Computed values

At the DFT (r2SCAN) level, orthorhombic Cu$_{2}$Ni$_{2}$CaSi [Cmmm, orthorhombic] shows a ΔH$_{f}$ of -0.33 eV atom⁻¹.

According to DFT (r2SCAN), orthorhombic Sn$_{4}$Ac$_{8}$O$_{3}$ [Pmm2, orthorhombic] has a ΔH$_{f}$ of -1.72 eV atom⁻¹.

At the r2SCAN+D4 level, rhombohedral germanium(II) sulfide [R$\bar{3}$m, rhombohedral] shows a ΔH$_{f}$ of -0.26 eV atom⁻¹. In experiments on GeS (Pnma), the formation enthalpy is -69 kJ/mol (298 K).

At the DFT (r2SCAN) level, Ir2B [P63/mmc] shows a ΔH$_{f}$ of -0.16 eV atom⁻¹.

According to DFT (r2SCAN), Nb5Si3 [I4/mcm] has a ΔH$_{f}$ of -0.74 eV atom⁻¹. In the lab, it shows a formation enthalpy of -0.669 eV per atom (give or take 0.025, at 298 K).

At the DFT (r2SCAN) level, TiMnPt2Si2 [Pmn21] shows a ΔH$_{f}$ of -0.84 eV atom⁻¹.

According to r2SCAN+rVV10, monoclinic Ag$_{2}$Cs$_{4}$Te$_{3}$ [Pm, monoclinic] has a ΔH$_{f}$ of -0.83 eV atom⁻¹.

At the HSE06+D3 level, trigonal BeMgP$_{2}$S$_{6}$ [P$\bar{3}$1c, trigonal] shows a ΔH$_{f}$ of -0.69 eV atom⁻¹.